Ti2TaC2Si (P63mc), +0.75% biaxial strain in the (0001) plane
functional: MACE-MPA-0 (machine-learned potential)
volume per atom: 12 Å³/atom

Ce₃O₈Zr (P4/mmm)
functional: PBE+U+D3(BJ)-ATM
calculated smallest direct gap: 2.301 eV

Al₂Cu₂Pt (R3m)
functional: EAM (force field)
remark: doubtful: it relaxed to a cell whose proportions differ from the given one's by over 8%
volume per atom: 14 Å³/atom

Fe2PtPd5 (P4/mmm)
functional: LDA (VWN)
net spin moment: 1.1 μB per atom

CoNi₂W (Pmmm)
functional: rev-vdW-DF2
remark: not the ground state; doubtful: it includes the strain energy of another functional's geometry
enthalpy of formation: 0.0 eV atom⁻¹

O₄TiW (Pc)
functional: GGA-PBE
crystallographic density D_x: 7.952 g/cm³
avg. NN distance r_NN: 2.014 Å
a: 4.956 Å
unit cell dimension b: 4.911 Å
c: 5.200 Å
β (conventional cell): 102.6 degrees

zinc-blende GeSi (F4̄3m), ε_biax = +2.4% in the (110) plane
functional: PET-MAD-S 1.6 (machine-learned potential)
softest optical mode frequency at q = 0 (negative if unstable): 388.6 cm-1

O₆PbSr₂Zr (P4/mmm), at the lattice parameters of Sr₂TiPbO₆
functional: GGA-PBEsol
calculated smallest direct gap: 1.978 eV

SnWO5 (I4mm)
functional: PET-MAD-S 1.6 (machine-learned potential)
volume per atom: 18 Å³/atom

chalcopyrite lithium indium telluride, ε_biax = +1.5% in the (001) plane
functional: GGA-PBEsol
softest optical mode frequency at q = 0 (negative if unstable): 40.62 cm-1

MoS₅Ti (Pmn2₁)
functional: r²SCAN
remark: doubtful: it includes the strain energy of another functional's geometry
enthalpy of formation: -0.6 eV atom⁻¹

SrC2N2S2 (C2/c), -3% biaxial strain in the (001) plane
functional: GLLB-SC
remark: doubtful
electron band mass: 1.33 m_0

GeSc₂SeTe₃, two-dimensional structure
functional: GGA-PBE
avg. NN distance r_NN: 2.817 Å
vertical distance between the top and bottom atoms: 10.65 Å
a: 4.011 Å
mean bond length between the Sc site and its 6 nearest neighbours: 2.853 Å

Al₂O₆PbSn (I4̄2m)
functional: revPBE+D3(BJ)
remark: doubtful
harmonic average of the effective mass of holes over crystal directions: 0.772 m_0

MgNi₄S₆ (R3̄)
functional: PET-OMat-S (machine-learned potential)
enthalpy of formation: -0.4 eV atom⁻¹

Ge2Si (C2/m), +1% biaxial strain in the (010) plane
functional: GGA-PBEsol
calculated bandgap: 0.2 eV

CoRu (P3m1), uniaxial [0001] strain of +1.6%
functional: GGA-PBEsol
average DOS within approximately ±0.2 eV of the Fermi level: 1.047 states/eV per atom
spin polarisation in the vicinity of the Fermi level: -11.13 %
maximum local spin moment: 1.443 Bohr magnetons
total energy per atom referenced to zero strain: 3.945 meV per atom
σ_uniaxial (tensile > 0): 6.732 GPa

GeSiO4 (F-43m)
functional: GGA-PBEsol
volume per atom: 19 Å³/atom

δ-titanium nitride, ε_biax = +3% in the (110) plane
functional: GGA-PBEsol
volume per atom: 10 Å³/atom
experiment: unstrained TiN (Fm-3m): volume 9.49 Å³/atom (diffraction)

Cu2InGaTe4 (I-4)
functional: GGA-PBEsol
volume per atom: 28 Å³/atom

AuBr₄Sb (P2/m), P = 1 GPa
functional: GGA-PBEsol
calculated smallest direct gap: 0.692 eV

CdH₆Pt (R3̄), P = 3 GPa
functional: LDA
volume per atom: 8 Å³/atom

gold(I) bromide (P4₂/ncm)
functional: PBE+D3
calculated bandgap: 1.5 eV

baddeleyite-type NOTa, uniaxial [100] strain of +1.5%
functional: LDA
a: 5.003 Å
unit cell dimension b: 4.983 Å
c: 5.141 Å
crystallographic density D_x: 11.12 g/cm³
avg. NN distance r_NN: 2.019 Å
shortest bond length from O to its first coordination sphere: 2.007 Å
experiment: NOTa (baddeleyite (monoclinic), P21/c): a = 4.967, b = 5.035, c = 5.183 Å (300 K, powder XRD, on the paper's own axes)

C14 Co₂Ta (P6₃/mmc), spins antiparallel between neighbouring (112̄0) planes
functional: GGA-PBE
calculated bandgap: 0.0 eV

As₄Ge₃ (P6₃/m)
functional: SevenNet-0 (machine-learned potential)
volume per atom: 26 Å³/atom

HgPbSSe (P4/mmm)
functional: AM05
average DOS within approximately ±0.2 eV of the Fermi level: 0.298 states/eV per atom
Fermi velocity averaged over the Fermi surface: 6.080 10⁵ m/s

Ag₂GeZn (Fm3̄m)
functional: PW91
calculated bandgap: 0.0 eV

BiGaNi₂O₆ (R3)
functional: PBE+U
enthalpy of formation: -1.5 eV atom⁻¹

CdHg₅Te₆ (C2)
functional: PET-OMat-S (machine-learned potential)
volume per atom: 34 Å³/atom

TiSiC2 (R3m), +1.5% biaxial strain in the (0001) plane, other dimensions held
functional: GGA-PBEsol
softest optical mode frequency at q = 0 (negative if unstable): 172.3 cm-1

In₃N₇Sc₄ (C2/m), uniaxial [010] strain of +2%
functional: GGA-PBEsol
electron band mass: 0.88 m_0